Calculated properties

η-AuSn₄ (Ccce, No. 68), +1.6% biaxial strain in the (010) plane; PBE; a: 6.777 Å; length of lattice vector b: 11.73 Å; unit-cell edge length c: 6.658 Å; ρ: 8.433 g/cm^3; average nearest-neighbor distance ⟨d_NN⟩: 2.916 Å; minimum distance from Sn to its nearest neighbors: 2.916 Å [expt.: AuSn4 (Ccce): a = 6.547, b = 11.757, c = 6.496 Å (X-ray diffraction, on the paper's own axes); unstrained AuSn4 (η, PtSn4 type, Aea2): density = 9.2 g/cm³]
Ba₂ScNbO₆ (P4/mmm, No. 123), P4/mmm order with 67% unlike pairs; PBEsol; calculated band gap: 2.50 eV
Ca2N (R-3m); LDA; DOS within ~0.2 eV of E_F: 0.301 states/eV per atom; mean Fermi speed: 4.529 10⁵ m/s
CrFe3P2 (Pm); PBE; formation enthalpy: -0.50 eV/atom
BaSrTi2O6 (P4/mmm), +1.5% uniaxial strain along [001]; PBE0; calculated lowest direct band-gap energy E_dir: 4.067 eV [expt.: BaSrTi2O6 (alloy, Pm-3m): smallest direct gap = 3.96 eV (film, optical transmittance)]
Mn (Fm-3m); PBEsol; cell volume per atom: 10.3 Å^3/atom [expt.: Mn (I-43m): volume = 12.20 Å³/atom (diffraction)]
IrPtGe₂ (Pmc2₁, No. 26); PBE; a: 3.719 Å; length of lattice vector b: 6.268 Å; unit-cell edge length c: 5.600 Å; ρ: 13.55 g/cm^3; average nearest-neighbor distance ⟨d_NN⟩: 2.490 Å
titanium orthosilicate (P3̄m1, No. 164); rigid-ion Morse (force field); wavenumber of the lowest-lying optical phonon at the Brillouin zone centre (negative if imaginary): -172.9 1/cm